{"formula": "hexagonal PtNa2", "sg": "P6_3/mmc", "case": "biaxial ε∥ = +0.5%, (10-10) plane", "xc": "DFT (PBE)", "remark": "without LO-TO splitting", "top zone-centre optical mode [1/cm]": 217}
{"formula": "ZrN", "sg": "P63/mmc", "case": "+1.6% biaxial strain in the (0001) plane, other dimensions held", "xc": "r2SCAN meta-GGA", "remark": "without LO-TO splitting", "top zone-centre optical mode [1/cm]": 609}
{"formula": "trigonal GaInCu2O4", "sg": "P-3m1", "case": "biaxial ε∥ = -2.4%, (0001) plane", "xc": "DFT (PBE)", "remark": "without LO-TO splitting", "top zone-centre optical mode [1/cm]": 699}
{"formula": "rock-salt HfC", "sg": "Fm-3m", "case": "+1% biaxial strain in the (001) plane", "xc": "DFT (PBEsol)", "remark": "without LO-TO splitting", "top zone-centre optical mode [1/cm]": 464}
{"formula": "trigonal ordered In0.5Ga0.5As", "sg": "P3m1", "case": "biaxial ε∥ = +0.75%, (11-20) plane", "xc": "DFT (PBEsol)", "remark": "without LO-TO splitting", "top zone-centre optical mode [1/cm]": 239}
{"formula": "trigonal Sn2NbS6", "sg": "P-3m1", "xc": "DFT-LDA", "remark": "without LO-TO splitting", "top zone-centre optical mode [1/cm]": 376}
{"formula": "CV2", "sg": "P-3m1", "xc": "DFT (PBE)", "remark": "without LO-TO splitting", "top zone-centre optical mode [1/cm]": 674}
{"formula": "hexagonal Na3Sb", "sg": "P6_3/mmc", "case": "biaxial ε∥ = -2.4%, (11-20) plane", "xc": "DFT (PBEsol)", "remark": "without LO-TO splitting", "top zone-centre optical mode [1/cm]": 214}
{"formula": "hexagonal Ga2Sr", "sg": "P6/mmm", "case": "+1.6% uniaxial strain parallel to [1-100]", "xc": "DFT-LDA", "remark": "without LO-TO splitting", "top zone-centre optical mode [1/cm]": 229}
{"formula": "AgCu2Al2", "sg": "R3m", "xc": "PET-OMat-S (machine-learned potential)", "remark": "without LO-TO splitting", "top zone-centre optical mode [1/cm]": 308}
{"formula": "orthorhombic ordered PtSn0.5Si0.5", "sg": "Pmc2_1", "xc": "PET-OMAD-S (machine-learned potential)", "remark": "without LO-TO splitting", "top zone-centre optical mode [1/cm]": 401}
{"formula": "rhombohedral InLiO2", "sg": "R-3m", "xc": "DFT (PBEsol)", "remark": "without LO-TO splitting", "top zone-centre optical mode [1/cm]": 485}
{"formula": "hexagonal ordered Zr0.5Ti0.5N", "sg": "P-6m2", "case": "biaxial ε∥ = -1.5%, (0001) plane", "xc": "DFT-LDA", "remark": "without LO-TO splitting", "top zone-centre optical mode [1/cm]": 706}
{"formula": "hexagonal TiSiC2", "sg": "P6_3mc", "case": "biaxial ε∥ = -1.6%, (11-20) plane", "xc": "DFT (PBE)", "remark": "without LO-TO splitting", "top zone-centre optical mode [1/cm]": 810}
{"formula": "monoclinic ordered AlAs0.75Sb0.25", "sg": "Cm", "xc": "SevenNet-l3i5+D3(BJ) (machine-learned potential)", "remark": "without LO-TO splitting", "top zone-centre optical mode [1/cm]": 351}
{"formula": "ε-FeSi-type NiSi", "xc": "DFT (PBEsol)", "remark": "without LO-TO splitting", "top zone-centre optical mode [1/cm]": 386, "measured": "NiSi (Pnma): highest zone-centre phonon 398 cm⁻¹ (film, Raman scattering at room temperature)"}
{"formula": "zinc-blende SiC", "case": "-1.5% uniaxial strain parallel to [110]", "xc": "DFT (PBE)", "remark": "without LO-TO splitting", "top zone-centre optical mode [1/cm]": 791, "measured": "unstrained SiC (3C (zinc blende), F-43m): highest zone-centre phonon 797.5 cm⁻¹ (292 K, FTIR reflectance)"}
{"formula": "CsCl-type CsAu", "sg": "Pm-3m", "case": "-1.2% uniaxial strain along [001]", "xc": "DFT (PBE)", "remark": "without LO-TO splitting", "top zone-centre optical mode [1/cm]": 48}
{"formula": "tetragonal ordered Sn0.5Ge0.25Si0.25", "sg": "P-4m2", "xc": "PBE+D3", "remark": "without LO-TO splitting", "top zone-centre optical mode [1/cm]": 318}
{"formula": "cubic Ti2SrBaO6", "sg": "Fm-3m", "case": "-3% uniaxial strain parallel to [111]", "xc": "DFT (PBEsol)", "remark": "without LO-TO splitting", "top zone-centre optical mode [1/cm]": 807}
{"formula": "monoclinic WHfS4", "sg": "Pc", "xc": "PET-MAD-S 1.6 (machine-learned potential)", "remark": "without LO-TO splitting", "top zone-centre optical mode [1/cm]": 443}
{"formula": "purple plague (Al2Au)", "case": "+1% uniaxial strain parallel to [111]", "xc": "DFT (PBEsol)", "remark": "without LO-TO splitting", "top zone-centre optical mode [1/cm]": 263}
{"formula": "tetragonal Ru2LaGe2", "sg": "I4/mmm", "case": "biaxial ε∥ = +2%, (110) plane", "xc": "MACE-MPA-0 (machine-learned potential)", "remark": "without LO-TO splitting", "top zone-centre optical mode [1/cm]": 251}
{"formula": "rhombohedral TaSiC2", "sg": "R3m", "xc": "PET-OMat-S (machine-learned potential)", "remark": "without LO-TO splitting", "top zone-centre optical mode [1/cm]": 722}